Compound  Space group  Case  Method  Remark  Result  lab value
AgO₆Sr₂W  C2/m  -  DFT-PBEsol  -  formation energy -2.19 eV per atom  -
TaPd7  I4/mmm  -1.5% biaxial strain in the (110) plane  TM  -  density of states within about 0.2 eV of the Fermi level 0.447 states/eV per atom  -
PSe₅Zr₄  C2/m  -  BEEF-vdW  -  calculated band gap 0.00 eV  -
Na2MgC2O6  R-3  -  DFT-r2SCAN  doubtful  hole mass (harmonic mean over directions) 6.494 m_e  -
C₁₈H₁₄O₂Se₂  P1̄  -  rVV10  doubtful  hole mass (harmonic mean over directions) 1.478 m_e  -
Ag2Cu2O3  I41/amd  at 6 GPa  DFT-PBEsol  doubtful  density of states within about 0.4 eV of the Fermi level 0.423 states/eV per atom; largest spin moment on one atom 0.124 μB  -
Hf₃Pt₂S₇Se₃  P3m1  -  r2SCAN+D3(BJ)  -  volume 21.6 Å³ per atom  -
Co₁₀RhRu₅  C222  -  DFT-PBEsol  -  volume 11.3 Å³ per atom  -
Ga₁₂Y  Fm3̄m  -  optB86b-vdW  -  volume 22.7 Å³ per atom  -
Bi₂MgO₄  C2/m  -  GAM  -  calculated band gap 1.83 eV  -
BaCrS2  P4/nmm  +3% biaxial strain in the (001) plane, other dimensions held  DFT-PBEsol  -  density of states within about 0.2 eV of the Fermi level 0.162 states/eV per atom; spin polarisation near the Fermi level 78.51 %; largest spin moment on one atom 3.423 μB; magnetocrystalline anisotropy (positive for an easy axis) 0.048 meV/atom; magnetocrystalline anisotropy per volume (positive for an easy axis) 0.314 MJ/m³; orbital moment of the most magnetic element -0.023 μB  -
3R-tungsten disulfide  R3m  +1% strain applied along the [11̄00] axis  r2SCAN+D3(BJ)  -  volume 18.1 Å³ per atom  unstrained WS2 (R3m): volume 17.74 Å³/atom (diffraction)